First-principles data

Formula, Symmetry, Case, Theory, Remark, Result, measured
SeTeW, No. 164, "ultrathin sheet, 2 layers", DFT (r2SCAN), doubtful, ionization potential 5.50 eV, -
dinickel phosphide, No. 157, "V(Ni)^0 (4-fold site), 27-atom cell", DFT (PBE), -, mean outward shift of the defect site's first shell of neighbours -0.076 Å; largest shift of a host atom 0.153 Å, -
(110) double perovskite Ba2MoO6Zn surface, -, 5.8 Å film, DFT (PBE), -, mean distance to the nearest neighbour 2.069 Å; distance between the film's outermost nuclei 5.333 Å; shortest distance between two atoms 1.772 Å, -
SrPbGe2O6, P4/mmm, -, DFT (PBEsol), -, lattice constant a 5.413 Å; lattice constant c 3.833 Å; density 7.927 g/cm³; mean distance to the nearest neighbour 2.071 Å; mean distance from Ge to its 6 nearest neighbours 1.915 Å, -
α-quartz SiO2, P3221, "(0001) surface, 7.4 Å film", PBE+D3(BJ), -, computed smallest direct gap 3.741 eV, "bulk SiO2 (P42/mnm): optical gap = 8.75 eV (single crystal, 290 K, optical absorption threshold)"
(11-20) Bi4SeTe2 surface, No. 166, 6.6 Å film, DFT (PBEsol), -, work function 4.31 eV, -
ZnBr2, -, sheet, DFT (PBEsol), -, ionization potential 6.96 eV, -
Al4C5Hf2, No. 166, -, r2SCAN+SOC, -, density of states within about 0.4 eV of the Fermi level 0.132 states/eV per atom, -
(001) C3Ta2V surface, No. 71, 4.6 Å film, DFT (PBEsol), -, computed band gap 0.00 eV, -
CHf2N, No. 59, -, DFT (PBE), -, formation energy -1.45 eV per atom, -
GeSb2Se4, -, "Bi substituting for Sb (site 2 of 2) in a sheet, 1 in 8", rev-vdW-DF2, doubtful, electron affinity 5.79 eV, -
In2SSe, No. 186, -, PBE+D3(BJ), -, bulk modulus 28 GPa, -
2H-MoTe2, P63/mmc, "sheet, 2 layers", r2SCAN+rVV10, -, computed smallest direct gap 1.142 eV, "MoTe2 (P63/mmc): smallest direct gap = 1.06 eV (roughly, as the A exciton's energy, at an unstated temperature, by spectroscopic ellipsometry, on exfoliated multilayer flakes)"
NbSSe, -, ultrathin sheet, RPBE, -, density of states within about 0.4 eV of the Fermi level 0.565 states/eV per atom, -
LaS3Sc2, No. 71, -, SCAN, -, density of states within about 0.4 eV of the Fermi level 0.527 states/eV per atom, -
BrCl3Cs6O, No. 167, -, DFT (PBEsol), -, elastic constant C44 5.84 GPa; highest zone-centre vibration of the computed cell 224.1 cm⁻¹; energy of mixing from Cs6OCl4 and Cs6OBr4 in the R-3c structure 5.763 meV/atom; Poisson's ratio (Hill average) 0.272; longitudinal speed of sound in a polycrystal 2.266 km/s; transverse speed of sound in a polycrystal 1.269 km/s, -